Simulation summary

beryllium diphosphide (BeP₂) (P2₁/c), (100) slab, 7.9 Å thin film by HSE12s → calculated lowest direct bandgap 1.927 eV
TaNi₂Al₃ (P4/mmm) by PET-OMat-S (machine-learned potential) → formation enthalpy -0.53 eV per atom
Ag2In2SiSe6 (Cc), Ti substituting for In (site 1 of 2), 1 in 8 by DD-PBE0 → calculated maximum gap around the Fermi energy 1.297 eV, calculated HOMO-LUMO energy gap ΔEHL 1.297 eV, net spin magnetic moment per cell 1 μ_B, largest atomic spin magnetic moment 0.883 μ_B [observed: undoped Ag2In2SiSe6 (Cc): band gap 1.76 eV (100 K, optical absorption edge)]
Mg₃La₂Pd₂ (100) (C2/m), 4.8 Å thin film by rev-vdW-DF2 → DOS within ~0.2 eV of EF 0.955 states/eV per atom
CaPb2SnTe4 (P2/m) by DFT-HSE06 (remark: doubtful) → direction-averaged hole mass mh (harmonic mean) 0.095 mₑ
FeCo₂ (P4/mmm), neutral vacant Co site (VCo) (next to 4 Co and 4 Fe), periodic cell with 24 atoms by DFT-r2SCAN → average outward displacement of the defect's nearest neighbors -0.083 angstrom, largest displacement magnitude among host-lattice atoms 0.098 angstrom
MgZrSi₂O₇ (C2) by DFT (LDA) → calculated maximum gap around the Fermi energy 4.386 eV, calculated HOMO-LUMO energy gap ΔEHL 4.386 eV
bismuth telluride (Bi₂Te₃), nanosheet by DFT-PBEsol → electron affinity (EA) 4.22 eV
AlB₂N₂P (100) (I4̄m2), 7.4 Å thin film by HISS (remark: doubtful: it includes the strain energy of another functional's geometry) → surface formation energy 1.62 J m-2
ZrWMo₂S₈ (P3m1), La incorporated on the Zr sublattice (LaZr), site fraction 1/4 by rVV10 → DOS within ~0.4 eV of EF 0.129 states/eV per atom
ScRhPtIn (I-4m2) by DFT-r2SCAN → lattice parameter a 4.308 angstrom, length of lattice vector c 7.249 angstrom, crystal density 11.30 g cm⁻³, mean nearest-neighbor separation 2.815 angstrom, minimum interatomic distance 2.815 angstrom
Pd8In2Bi (P4/mmm), neutral Bi-on-Pd antisite (site 1 of 3), 33-atom cell, from the pure elements by DFT-PBEsol → E_f 0.75 eV
CaZnSbH (112̄0) (R3m), 8.6 Å thin film by DFT-HSE06 → height difference between the highest and lowest nuclei in the film 7.084 angstrom, minimum interatomic distance 1.665 angstrom
Ti₂SiMoC₄ (P3m1), Pb incorporated on the Si sublattice (PbSi) (site 1 of 2), site fraction 1/6 by DFT-HSE06 → substitutional energy 2.31 eV
W₂As₃ (C2/m), Zn incorporated on the W sublattice (ZnW) (8-fold site), site fraction 1/12 by vdW-DF2 (remark: doubtful: it includes the strain energy of another functional's geometry) → substitutional energy 0.88 eV
strontium zirconate (SrZrO₃) (Pnma) by DFT-HSE06 → calculated maximum gap around the Fermi energy 5.327 eV, calculated HOMO-LUMO energy gap ΔEHL 5.327 eV